With DFT (PBEsol), we obtain for Ca2Mn3AgGe4 (C222) (remark: doubtful) a volume per atom of 17.8 Å³ per atom.

With DFT-LDA, we obtain for tetradymite-type Bi2Te2Se (R-3m) (+3% uniaxial strain along [1-100]) a volume per atom of 31.5 Å³ per atom.

With MS-B86bl, we obtain for tetragonal PWO (initially I41/a) a volume per atom of 15.7 Å³ per atom. As measured, it has a volume of 15.28 Å³/atom (diffraction).

Calculations on Ba4Hf3PbO12 (P4/mmm) with DFT (PBEsol) yield a volume per atom of 14.7 Å³ per atom.